First-principles data

According to LDA, tetragonal InPdAu2 (No. 123) (remark: without LO-TO splitting) has a highest-frequency Γ mode without LO–TO splitting of 179 cm^-1.
At the GFN1-xTB (tight binding) level, rhombohedral B2NP (No. 160) (+1.5% biaxial strain in the (0001) plane) shows a lowest zone-centre optic mode frequency (negative when imaginary) of 280.7 cm^-1.
At the PBE level, monoclinic Nb2SnNiO8 (No. 12) (remark: doubtful) shows an electron band mass of 5.60 mₑ.
At the PBE level, GaAl3N4 (P-43m) (-1% biaxial strain in the (001) plane) shows a static dielectric constant of 9.
At the r2SCAN level, ZnGeN2 (R3m) shows a lowest zone-centre optic mode frequency (negative when imaginary) of 125.3 cm^-1.
According to r2SCAN+rVV10, 3R-MoSSe (R3m) has a lowest zone-centre optic mode frequency (negative when imaginary) of 208.6 cm^-1.
According to HSE06, a freestanding sheet of WCu2S4 (+1% uniaxial strain in its plane, at right angles to a shortest lattice vector) has an ionization energy of 6.5 eV.
At the r2SCAN level, orthorhombic ordered Ta0.25Nb0.75As0.5P0.5 (No. 25) (-2.4% biaxial strain in the (001) plane) shows a volume of 16 Å3/atom.
According to PBEsol, orthorhombic ordered AlP0.5As0.5 (No. 31) (+0.8% biaxial strain in the (001) plane) has a static dielectric constant of 11.
According to PBEsol, orthorhombic WTa2 (No. 69) (+1.5% uniaxial strain along [100]) has a volume of 17 Å3/atom.
At the r2SCAN level, rhombohedral Bi2ZrMg (No. 166) shows a density of states within about 0.2 eV of the Fermi energy of 0.338 states/eV per atom and an average vF of 5.302 10⁵ m/s.
At the PBEsol level, Hf4Zr4C3N5 (Cm) (+3.6% shear strain between [100] and [010]) shows a mean NN distance of 2.239 Å, a shortest C nearest-neighbour distance of 2.232 Å and a distance from carbon to the furthest atom in its first coordination sphere of 2.350 Å.
According to MACE-MPA-0 (machine-learned potential), tetragonal ordered TlCl0.5I0.5 (No. 123) has a volume of 41 Å3/atom.
At the PET-OMAD-S (machine-learned potential) level, tetragonal CaCu2SiTe4 (No. 121) shows a volume of 29 Å3/atom.
At the BLYP level, SrZrN2 (R-3m) (-0.8% biaxial strain in the (0001) plane) (remark: without LO-TO splitting) shows a highest-frequency Γ mode without LO–TO splitting of 577 cm^-1.
In experiments on GaSb (F-43m), the bulk modulus is 56.43 GPa. At the PBE level, cubic GaSb shows a bulk modulus K of 46 GPa.
At the r2SCAN level, orthorhombic HfPN3 (No. 38) shows a D_calc of 5.905 g/cm³, a mean NN distance of 1.723 Å, an a-axis lattice constant of 2.963 Å, a length of lattice vector b of 5.475 Å, a unit-cell parameter c of 8.720 Å and an average Hf-site bond length (5 nearest neighbors) of 2.085 Å.
When SnO2 (P42/mnm) is measured, the shear modulus is 101.8 GPa (single crystal, average of measured elastic constants), the Young's modulus is 236 GPa (298 K) and the Poisson's ratio is 0.29 (298 K). At the PBEsol level, fluorite-type SnO2 (No. 225) shows a Hill-averaged shear modulus GH of 53.15 GPa, a Young's modulus E in the Hill approximation of 145.2 GPa, an elastic modulus C11 of 448.6 GPa, an elastic modulus C12 of 46.02 GPa, an elastic modulus C44 of 11.70 GPa and a Poisson's ratio from the Hill-averaged bulk and shear moduli of 0.366.
According to PBEsol, trigonal PbSbAsO6 (No. 163) (+1.2% biaxial strain in the (0001) plane) has an a-axis lattice constant of 5.201 Å, a unit-cell parameter c of 10.67 Å, a D_calc of 6.642 g/cm³, a mean NN distance of 1.965 Å, a shortest Sb nearest-neighbour distance of 2.014 Å and a distance from antimony to the furthest atom in its first coordination sphere of 2.014 Å.
At the PBEsol+SOC level, monoclinic Mo2WTa (No. 10) (+2% biaxial strain in the (001) plane, other dimensions held) shows a computed band gap of 0.0 eV.
According to PBE+D3(BJ), orthorhombic VBiN2Br2 (No. 38) has a net spin moment of 0.0 Bohr magnetons per atom.
According to PET-MAD-S 1.6 (machine-learned potential), trigonal AlGaInSb3 (No. 156) has an enthalpy of formation of -0.2 eV per atom.
At the vdW-DF2 level, a sheet of MnSb2Se2Te2 shows an ionization energy of 5.5 eV.
Experiment gives LiI (Fm-3m) a highest zone-centre phonon of 144 cm⁻¹ (film, far-infrared transmission). According to PBEsol, hexagonal LiI (No. 186) (-2.25% biaxial strain in the (0001) plane) (remark: without LO-TO splitting) has a highest-frequency Γ mode without LO–TO splitting of 327 cm^-1.